GGA-PBEsol run on tetragonal Ge2 Th3 (P4/mbm), ε_biax = -0.75% in the (001) plane finished: V/N = 25.4 Å³/atom [experiment: unstrained Ge2 Th3 (P4/mbm): volume 26.51 Å³/atom (diffraction)]
PET-OMat-S (machine-learned potential) run on β-Si3N4 (P63/m), +1.5% biaxial strain in the (0001) plane finished: V/N = 10.9 Å³/atom [experiment: unstrained Si3N4 (P63/m): volume 10.40 Å³/atom (295 K, diffraction)]
GFN1-xTB (tight binding) run on orthorhombic Al3 As2 In1 P2 (Fmm2) finished: V/N = 22.5 Å³/atom
r²SCAN run on cubic Pb1 S3 Se1 Sn3 (Pm-3m) finished: V/N = 25.8 Å³/atom
DFT-LDA run on monoclinic Ag3 Au3 Bi2 (Pm), P = 1.5 GPa finished: V/N = 19.1 Å³/atom
MACE-MPA-0 (machine-learned potential) run on orthorhombic Hf1 O8 Ti2 Zr1 (C222), +1.6% axial strain in the [001] direction finished: V/N = 13.3 Å³/atom
PET-OMAD-S (machine-learned potential) run on tetragonal Nb1 P1 (I41md), -2% axial strain in the [110] direction finished: V/N = 15.4 Å³/atom
DFT-LDA run on zinc blende WN finished: V/N = 12.0 Å³/atom [experiment: WN (P-6m2): volume 10.23 Å³/atom (diffraction)]
r²SCAN run on rock-salt GeS (Fm-3m) finished: V/N = 19.5 Å³/atom [experiment: GeS (Pnma): volume 20.48 Å³/atom (diffraction)]
rev-vdW-DF2 run on orthorhombic Mo3 Re1 Se8 (Pmm2) finished: V/N = 20.4 Å³/atom
AM05 run on orthorhombic As1 In3 P1 Sb1 (Imm2) finished: V/N = 29.9 Å³/atom
PET-OMat-S (machine-learned potential) run on rhombohedral Mn1 O1 (R-3m), ε_biax = -1% in the (0001) plane finished: V/N = 11.4 Å³/atom [experiment: unstrained Mn1 O1 (Fm-3m): volume 10.99 Å³/atom (diffraction)]
GGA-PBEsol run on Pb2SbNbO6 (Amm2), +1.2% biaxial strain in the (001) plane finished: V/N = 15.6 Å³/atom
GGA-PBEsol run on hexagonal As4 Co1 Sc2 Si1 (P-6m2) finished: V/N = 22.6 Å³/atom
DFT-LDA run on trigonal S5 Se1 Sn2 Ti1 (P3m1), +1.5% axial strain in the [0001] direction finished: V/N = 21.3 Å³/atom
GGA-PBEsol run on trigonal Al1 Ga1 N4 Sc2 (P3m1), ε_biax = -0.8% in the (0001) plane finished: V/N = 12.4 Å³/atom
GGA-PBE run on hexagonal Bi2 Mo1 N2 O2 (P-6m2), P = 2.5 GPa finished: V/N = 14.8 Å³/atom
GGA-PBE run on Pd3Ni5Si8 (Pm), +3% biaxial strain in the (010) plane finished: V/N = 13.4 Å³/atom
GGA-PBEsol run on CsNdTe2 (R-3m) finished: V/N = 40.1 Å³/atom [experiment: volume 40.78 Å³/atom (diffraction)]
SevenNet-0 (machine-learned potential) run on monoclinic Nb3 O8 W1 (C2/m), -1.5% axial strain in the [010] direction (remark: doubtful: it relaxed to a cell whose proportions differ from the given one's by over 8%) finished: V/N = 12.4 Å³/atom
PET-OMat-S (machine-learned potential) run on TaRe2Mo2P5 (Amm2) finished: V/N = 14.7 Å³/atom
CHGNet 0.3.0 (machine-learned potential) run on orthorhombic Ge1 O6 Si2 (C222), ε_biax = -2.4% in the (001) plane finished: V/N = 14.7 Å³/atom
GFN1-xTB (tight binding) run on orthorhombic C1 Ge1 Si1 (Imm2) finished: V/N = 15.4 Å³/atom
GGA-PBE run on tetragonal O9 Pb2 Sn1 Ti3 (P4/mmm), P = 2 GPa finished: V/N = 12.3 Å³/atom
GGA-PBEsol run on trigonal Ag1 Al1 Cu1 (P3m1), +1.2% axial strain in the [0001] direction finished: V/N = 14.7 Å³/atom
DFT-LDA run on WC-type VC finished: V/N = 8.8 Å³/atom [experiment: VC (Fm-3m): volume 9.14 Å³/atom (diffraction)]
GGA-PBEsol run on In3Al3Sb3PAs2 (Cm), at 1 GPa finished: V/N = 27.4 Å³/atom
DFT-LDA run on monoclinic Cd1 O6 Zn5 (Cm), ε_biax = -1.2% in the (100) plane finished: V/N = 11.9 Å³/atom
r²SCAN run on M'-LuTaO4 (P2/c) finished: V/N = 12.0 Å³/atom [experiment: volume 11.92 Å³/atom (diffraction)]
PET-OMat-S (machine-learned potential) run on Gd2Co2AlAs (P4mm) finished: V/N = 19.2 Å³/atom
r²SCAN run on trigonal Co1 Cu2 Ni3 Sn6 (P-3m1) finished: V/N = 17.4 Å³/atom
GGA-PBEsol run on monoclinic ordered Rb0.4K0.6Cl (C2/m) finished: V/N = 27.3 Å³/atom